DFT results

MnCo2Ge (Fm-3m), -0.8% biaxial strain in the (001) plane | r2SCAN | volume: 11.4 Å³ per atom
CsRbNiC2 (P-6m2) | r²SCAN+rVV10 | volume: 24.9 Å³ per atom
RaO (Fm-3m) | PET-MAD-S 1.6 (machine-learned potential) | volume: 23.3 Å³ per atom
Au2ZnSiS4 (Pc) | PBEsol | volume: 21.4 Å³ per atom
Ti3Cr2N4 (C2/m, #12), at 4 gigapascals | PET-OMAD-S (machine-learned potential) | volume: 9.4 Å³ per atom
K2TiN2 (P-3m1), +2.4% biaxial strain in the (0001) plane | rev-vdW-DF2 | volume: 19.0 Å³ per atom
cadmium zirconate (R-3, #148), at 6 gigapascals | PET-OMat-S (machine-learned potential) | volume: 13.1 Å³ per atom
neptunium diboride (P6/mmm, #191) | AM05 | volume: 10.3 Å³ per atom [expt.: volume = 11.49 Å³/atom (diffraction)]
Zr6FeBi2 (P-62m, #189) | MACE-MPA-0 (machine-learned potential) | volume: 22.2 Å³ per atom
VTa5C6 (C2/m, #12) | r2SCAN | volume: 10.9 Å³ per atom
CH3F2NOS (P-1, #2) | r²SCAN+D4 | volume: 11.2 Å³ per atom
Hf2MnCo3 (R-3m), -1% biaxial strain in the (0001) plane | LDA (remark: doubtful) | volume: 12.6 Å³ per atom
Lu2ScAlO6 (C2/m) | r2SCAN | volume: 11.1 Å³ per atom
Hg3Zn3Se4Te2 (P3m1, #156) | PBEsol | volume: 27.5 Å³ per atom
V2O (P-3m1, #164) | r2SCAN | volume: 10.4 Å³ per atom
BaCaAg2As2 (P-3m1), -1.5% uniaxial strain along [11-20] | r2SCAN | volume: 24.7 Å³ per atom
B2 TiPd, at 7.5 gigapascals | HSE06 | volume: 15.0 Å³ per atom [expt.: TiPd (Pm-3m) at ambient pressure: volume = 16.08 Å³/atom (diffraction)]
Ga4BN4As (R3m) | rev-vdW-DF2 | volume: 12.7 Å³ per atom
Pd8Se7S (P1, #1), at 4.5 gigapascals | PBEsol | volume: 18.5 Å³ per atom
HfZrTi6N8 (Fmmm, #69) | GFN1-xTB (tight binding) | volume: 9.4 Å³ per atom
beta-iron disilicide, at 2 gigapascals | PBEsol | volume: 12.0 Å³ per atom [expt.: FeSi2 (Cmce) at ambient pressure: volume = 12.54 Å³/atom (diffraction)]
TiCu2Al (P63/mmc, #194) | r2SCAN | volume: 13.9 Å³ per atom [expt.: TiCu2Al (Fm-3m): volume = 13.66 Å³/atom (diffraction)]
Mn3Pt2Fe3 (R-3m, #166) | PBEsol (remark: not the ground state) | volume: 12.6 Å³ per atom
Ba2FeCu3Ga10 (Cm, #8), at 10 gigapascals | PET-OMAD-S (machine-learned potential) | volume: 16.2 Å³ per atom